compound  symmetry  method  mean atomic volume [A^3/atom]  observed
ScGa<sub>3</sub>O<sub>5</sub>  No. 12  HSE06  13  -
Si<sub>5</sub>C<sub>2</sub>N<sub>4</sub>  No. 36  HSE06  11  -
Mg<sub>4</sub>Pd<sub>5</sub>Sn<sub>4</sub>  No. 215  PBEsol  19  -
ScHfTa2Nb2O3N7  Cm  r²SCAN  13  -
Li2TlAl  F-43m  r²SCAN  18  -
V<sub>2</sub>SiSe<sub>4</sub>  No. 62  r²SCAN  22  -
MgSe2O5  Pbcn  r²SCAN+rVV10  13  -
Cs<sub>4</sub>Al<sub>3</sub>Ti<sub>4</sub>BO<sub>16</sub>  No. 121  r²SCAN  19  -
MgCo<sub>2</sub>O<sub>4</sub>  No. 62  r²SCAN  8  -
GaRuO<sub>4</sub>  No. 65  r²SCAN  10  -
TaRu<sub>2</sub>H  No. 71  rev-vdW-DF2  12  -
GdFeNi2  R-3m  r²SCAN  15  -
Ag2CuAsSe2S2  Pmn21  r²SCAN+rVV10  22  -
MgRu<sub>2</sub>O<sub>8</sub>  No. 1  r²SCAN+rVV10  16  -
CuAu-ordered CuAlSe<sub>2</sub>  -  r²SCAN+rVV10  21  CuAlSe2 (I-42d): volume 21.54 Å³/atom (diffraction)
ZrCd<sub>2</sub>  No. 139  PBEsol  20  -